First-principles data

When Mg2HfZr7Zn2 (I4mm) is calculated with MACE-MPA-0 (machine-learned potential), the volume is 22 Å³ per atom. When HfZrIn (#129) is calculated with BEEF-vdW, the volume is 24 Å³ per atom. When CdAl$_{2}$ (#225) is calculated with SOGGA, the volume is 21 Å³ per atom. When SiSe2 (Fdd2) is calculated with MACE-MPA-0 (machine-learned potential), the volume is 31 Å³ per atom. Measurements on SiSe2 (Ibam) find a volume of 28.28 Å³/atom (diffraction). We ran DFT-r2SCAN on SrMgNBr (#166) and found that its volume is 20 Å³ per atom. We ran DFT-HSE06 on Ru3AlNi2 (P3m1) and found that its volume is 13 Å³ per atom. We ran DFT-r2SCAN on Sn$_{7}$S$_{2}$Se$_{2}$Te$_{3}$ (#166) and found that its volume is 28 Å³ per atom. When In3GaAs2P2 (Pmm2) is calculated with PET-OMAD-S (machine-learned potential), the volume is 25 Å³ per atom.